Simulation summary

crystal  symmetry  system  experiment  method  remark  result
WOS  Cmmm  +2% uniaxial strain along [100]  -  GGA-PBEsol  -  unit cell dimension a 7.039 Å; b 8.420 Å; lattice constant c 2.885 Å; density ρ 9.007 g/cm³; mean nearest-neighbour distance 2.133 Å; smallest first-neighbour distance of sulfur 2.331 Å
W3Ti2Si4  C2/m  -  -  MACE-MPA-0 (machine-learned potential)  -  G_H 68.99 GPa; polycrystalline Young's modulus (Hill) 187.1 GPa; Poisson's ratio (Voigt–Reuss–Hill average) 0.356; longitudinal wave speed c_L in a polycrystal 5.644 km/s; isotropic aggregate V_S 2.670 km/s; Debye temperature derived from elastic moduli 367.0 K
FeCoNi  P3m1  uniaxially strained by -3% along [0001]  -  GGA-PBEsol  -  DOS within ~0.2 eV of E_F 1.313 states/eV per atom; mean magnitude of the group velocity on the Fermi surface 2.321 10⁵ m/s; spin polarisation near the Fermi level -59.00 %; maximum site-projected spin moment 2.327 Bohr magnetons; strain energy per atom 10.71 meV per atom; stress along the uniaxial loading direction (positive for tension) -10.13 GPa
YNbO4  Cmmm  under an applied pressure of 7.5 GPa  YNbO4 (C2/c) at ambient pressure: volume 12.36 Å³/atom (diffraction)  GGA-PBEsol  -  volume 12.7 Å^3/atom
AlB3N4  Pmm2  -  -  PBE+D3(BJ)  -  electron band mass 0.86 m_e
Ta3W4Ag  Pm  uniaxially strained by +1% along [010]  -  revPBE  -  DOS within ~0.2 eV of E_F 0.707 states/eV per atom
ReO3-type WO3  -  uniaxially strained by -4.5% along [001]  unstrained WO3 (P21/c): smallest direct gap 3.5 eV (direct optical gap, photoelectrochemical)  r²SCAN  -  calculated minimum direct band gap 2.001 eV
NbMoSe3S  -  2D form  -  GGA-PBE  doubtful  work function Φ 5.63 eV